DFT results

According to r²SCAN, ordered Ge0.125Si0.875 in Pm, monoclinic has a calculated minimum vertical band gap of 0.603 eV.

At the HSE level, BaB2HfO6 in R-3 shows a calculated minimum vertical band gap of 6.550 eV.

At the r²SCAN50 level, zinc-blende CdS in F-43m (+0.5% uniaxial strain along [001]) shows a calculated minimum vertical band gap of 4.581 eV. Experimentally, unstrained CdS (sphalerite, F-43m) has a band gap of 2.4 eV.

At the B3PW91 level, ordered MgSe0.5Te0.5 in R-3m, rhombohedral (at 2 GPa) shows a calculated minimum vertical band gap of 2.603 eV.

According to HSE, Cs2Li4Br5Cl in I-42m (+3.6% shear strain between [100] and [001]) has a calculated minimum vertical band gap of 5.868 eV.

According to HSE, LaAcCs2SeS3 in Pm, monoclinic has a calculated minimum vertical band gap of 3.300 eV.

According to HSE, TeN2 in Fd-3m, cubic (remark: doubtful) has a calculated minimum vertical band gap of 0.754 eV.

According to DSH+SOC, Pb2SnO4 in P1, triclinic has a calculated minimum vertical band gap of 3.455 eV.

At the GW (G₀W₀@r²SCAN) level, hexagonal diamond Si in P63/mmc, hexagonal shows a calculated minimum vertical band gap of 1.796 eV. In the lab, Si (crystalline silicon, Fd-3m) shows a smallest direct gap of 3.35 eV (E0' transition).

At the r²SCAN level, ScNaGeO4 in I-4, tetragonal shows a calculated minimum vertical band gap of 4.638 eV.

According to HSE06+D3, ordered In0.25Ga0.75Te0.75S0.25 in P3m1, trigonal (at 0.5 GPa) has a calculated minimum vertical band gap of 1.256 eV.

At the GGA-PBEsol level, Ba3Bi2 in P-3m1 (remark: doubtful: the gap is so narrow that the bands may be crossed or inverted) shows a calculated minimum vertical band gap of 0.371 eV.

At the HSE03 level, Ta2O5 in Pmmn, orthorhombic (-2% biaxial strain in the (001) plane) shows a calculated minimum vertical band gap of 4.649 eV. In the lab, unstrained Ta2O5 (Amm2) shows a band gap of 4.0 eV (powder, diffuse reflectance).

According to LDA, ordered Mg0.2Cd0.2Zn0.6O in Imm2, orthorhombic has a calculated minimum vertical band gap of 0.644 eV.

At the HSE level, TaHfScO6 in P42nm, tetragonal (+4.5% uniaxial strain along [100]) shows a calculated minimum vertical band gap of 5.087 eV.

At the HSE level, ordered Mg0.2Cd0.8O in I4/m, tetragonal (+2% biaxial strain in the (100) plane) shows a calculated minimum vertical band gap of 2.467 eV, a strain energy per atom of 6.075 meV per atom and a half-trace of the in-plane stress tensor (compression negative) of 3.768 GPa.

According to r²SCAN0, Ga2SiSe in I-42d, tetragonal (+1% biaxial strain in the (100) plane, other dimensions held) has a calculated minimum vertical band gap of 2.557 eV.

At the GW (G₀W₀@HSE06) level, Bi2SO6 in Ccce, orthorhombic shows a calculated minimum vertical band gap of 4.127 eV.

At the HSE level, ordered BeS0.5Se0.5 in P-4m2, tetragonal (at 3 GPa) shows a calculated minimum vertical band gap of 3.552 eV.

According to LDA+SOC, CaFr2Cl4 in I4/mmm, tetragonal has a calculated minimum vertical band gap of 4.406 eV.

According to HISS, Be2Zn2S3Te in Amm2 (at 4 GPa) has a calculated minimum vertical band gap of 3.007 eV.

According to DD-RSH-CAM, InBiS3 in P21/m, monoclinic (-1.6% biaxial strain in the (010) plane) has a calculated minimum vertical band gap of 2.367 eV. Measurements on InBiS3 (Pnma) find a band gap of 1.3 eV (film, 500 nm, optical absorption).

According to optB86b-vdW, Cd2K2SSe2 in C2/m, monoclinic has a calculated minimum vertical band gap of 1.277 eV.

At the r²SCAN level, Ga3AlBP5 in Imm2 shows a calculated minimum vertical band gap of 0.948 eV.